compound; space group; lab value; method; remark; result
CuCdO4H4; P2_1, No. 4; -; r2SCAN+D4; -; "largest atom-resolved magnetic moment 0.69 μB; μ_0M_s 0.00 T; FM stabilisation energy against the most favourable competing order -1 meV per magnetic atom"
TiIn2CuO6; P1, No. 1; -; r2SCAN+U; the magnetic order is undecided; "largest atom-resolved magnetic moment 0.68 μB; μ_0M_s 0.10 T; FM stabilisation energy against the most favourable competing order 0.0 meV per magnetic atom"
ReVFeO7; R3, No. 146; -; r2SCAN+U; the magnetic order is undecided; "largest atom-resolved magnetic moment 3.41 μB; μ_0M_s 0.25 T; FM stabilisation energy against the most favourable competing order 0.1 meV per magnetic atom"
MoFeLiO4; Imma, No. 74; -; r2SCAN+U; -; "largest atom-resolved magnetic moment 3.72 μB; μ_0M_s 0.46 T; FM stabilisation energy against the most favourable competing order -202 meV per magnetic atom"
CrPO4; Cmmm, No. 65; CrPO4 (β, CrVO4 type, Cmcm): ordered moment = 2.5 μB (for Cr, neutron diffraction); r2SCAN+U; -; "largest atom-resolved magnetic moment 2.31 μB; μ_0M_s 0.00 T; FM stabilisation energy against the most favourable competing order -116 meV per magnetic atom"
Fe2Ni3Te2O12; P1, No. 1; -; r2SCAN; -; "largest atom-resolved magnetic moment 3.81 μB; μ_0M_s 0.68 T; FM stabilisation energy against the most favourable competing order -31.3 meV per magnetic atom"
Hf2MnSrO6; Pmc2_1, No. 26; -; r2SCAN+U; -; "largest atom-resolved magnetic moment 4.20 μB; μ_0M_s 0.00 T; FM stabilisation energy against the most favourable competing order -2 meV per magnetic atom"
VMnLiO4; Cmcm, No. 63; -; r2SCAN+U; -; "largest atom-resolved magnetic moment 4.19 μB; μ_0M_s 0.00 T; FM stabilisation energy against the most favourable competing order -9.3 meV per magnetic atom"
FeMnLi2O4; P2/m, No. 10; -; r2SCAN+U; -; "largest atom-resolved magnetic moment 3.96 μB; μ_0M_s 0.00 T; FM stabilisation energy against the most favourable competing order -15 meV per magnetic atom"
WMnSr2O6; P2_1/c, No. 14; ordered moment = 4.54 μB (for Mn, 2.4 K, neutron powder diffraction); r2SCAN+U; -; "largest atom-resolved magnetic moment 4.20 μB; μ_0M_s 0.00 T; FM stabilisation energy against the most favourable competing order -9 meV per magnetic atom"
FeLi4O5; P-1, No. 2; -; r2SCAN+U; -; "largest atom-resolved magnetic moment 2.51 μB; μ_0M_s 0.00 T; FM stabilisation energy against the most favourable competing order -28 meV per magnetic atom"
MnCl3; C2/c, No. 15; -; r2SCAN+U; -; "largest atom-resolved magnetic moment 3.86 μB; μ_0M_s 0.52 T; absolute spin polarisation at the Fermi level 100 %; FM stabilisation energy against the most favourable competing order 17 meV per magnetic atom"
AlAuMn2Ti2; C2/m, No. 12; -; r2SCAN; -; "largest atom-resolved magnetic moment 3.41 μB; μ_0M_s 0.46 T; absolute spin polarisation at the Fermi level 0.0 %"
Na2CrSe2; C2/m; -; r2SCAN; -; "largest atom-resolved magnetic moment 3.51 μB; μ_0M_s 0.00 T; FM stabilisation energy against the most favourable competing order -11.1 meV per magnetic atom"
FeScSi; Pnma, No. 62; -; r2SCAN; -; "largest atom-resolved magnetic moment 2.43 μB; μ_0M_s 0.00 T; absolute spin polarisation at the Fermi level 0.0 %; FM stabilisation energy against the most favourable competing order -40 meV per magnetic atom"
NiPrSrO4; Cmmm, No. 65; -; r2SCAN; 4f moments left out; "largest atom-resolved magnetic moment 1.31 μB; μ_0M_s 0.00 T; FM stabilisation energy against the most favourable competing order -76 meV per magnetic atom"
Ti2ZrKO6; P2_1, No. 4; -; r2SCAN+U; the magnetic order is undecided; "largest atom-resolved magnetic moment 0.62 μB; μ_0M_s 0.00 T; FM stabilisation energy against the most favourable competing order 0.0 meV per magnetic atom"
Sr2Cu3O5; Cmmm; -; r2SCAN; -; "largest atom-resolved magnetic moment 0.50 μB; μ_0M_s 0.00 T"
Cu2IO6; C2/c; -; r2SCAN+rVV10; -; "largest atom-resolved magnetic moment 0.97 μB; μ_0M_s 0.12 T"
Mn2Sb2O7; P3121; -; r2SCAN+U; the magnetic order is undecided; "largest atom-resolved magnetic moment 4.32 μB; μ_0M_s 0.00 T; FM stabilisation energy against the most favourable competing order -7 meV per magnetic atom"
SrLaCuGaO5; Cm; -; r2SCAN; -; "largest atom-resolved magnetic moment 0.50 μB; μ_0M_s 0.00 T; FM stabilisation energy against the most favourable competing order -86 meV per magnetic atom"
Y3Gd2P4; C2/m, No. 12; -; r2SCAN; -; "largest atom-resolved magnetic moment 7.05 μB; μ_0M_s 0.00 T; absolute spin polarisation at the Fermi level 0.0 %; FM stabilisation energy against the most favourable competing order -23 meV per magnetic atom"
berdesinskiite (V2TiO5); -; -; r2SCAN; -; "largest atom-resolved magnetic moment 1.41 μB; μ_0M_s 0.56 T"
CrNa2O3; C2/m, No. 12; -; r2SCAN+U; -; "largest atom-resolved magnetic moment 1.72 μB; μ_0M_s 0.00 T; FM stabilisation energy against the most favourable competing order -6 meV per magnetic atom"